First-principles data

| formula | theory | cell volume per atom [Å^3/atom] | measured |
|---|---|---|---|
| hexagonal Mn₅Si₃ | vdW-DF-cx | 11.2 | volume 12.38 Å³/atom (diffraction) |
| B2 CuZn | r²SCAN0 | 12.6 | volume 12.77 Å³/atom (diffraction) |